We ran HSE on Mn4HgSTe4 (R3m, no. 160) (remark: not the ground state) and found that its max. atomic spin moment m_s is 4.699 μ_B.
When SmYO2Br2 (Imma, no. 74) ((001)-plane biaxial strain: +1%, cell clamped out of plane) is calculated with HSE06+D3(BJ), the max. atomic spin moment m_s is 4.906 μ_B.
We ran r2SCAN+rVV10 on ScSbNi2O6 (R3) (-1.5% biaxial strain in the (11-20) plane, other dimensions held) (remark: not the ground state) and found that its max. atomic spin moment m_s is 1.671 μ_B. Experiment gives unstrained ScSbNi2O6 (R3) an ordered moment of 1.72 μB (for Ni, 4 K, neutron powder diffraction).
We ran HISS on Li3UO4 (I4/mmm, no. 139) (under uniaxial strain of +1% in the [100] direction) and found that its max. atomic spin moment m_s is 0.807 μ_B, its strain energy per atom is 0.659 meV/atom and its uniaxial stress (tension positive) is 1.989 GPa.
We ran BLYP on Rb2MnCl4Br2 (I4/mmm) (on the lattice of K2MnCl4Br2) and found that its max. atomic spin moment m_s is 2.924 μ_B.
We ran HSE on FeAsF6 (R-3, no. 148) (remark: not the ground state) and found that its max. atomic spin moment m_s is 4.265 μ_B.
We ran LDA+U on Cd2CuZnO4 (P-42m, no. 111) and found that its max. atomic spin moment m_s is 0.633 μ_B.
We ran GGA-PBEsol on Cd2Mn2SeTe3 (P3m1, no. 156) (remark: not the ground state) and found that its max. atomic spin moment m_s is 4.399 μ_B.
We ran optB86b-vdW on AgMnAlTe3 (P1, no. 1) and found that its max. atomic spin moment m_s is 4.110 μ_B.
When KIrF6 (R-3m) is calculated with Hartree-Fock, the max. atomic spin moment m_s is 1.383 μ_B.
When HfVPtS6 (P3m1, no. 156) (lattice parameters set to HfNbPtS6 values) is calculated with HSE, the max. atomic spin moment m_s is 1.165 μ_B.
When AcCuSO6 (P312) is calculated with r2SCANh, the max. atomic spin moment m_s is 0.951 μ_B.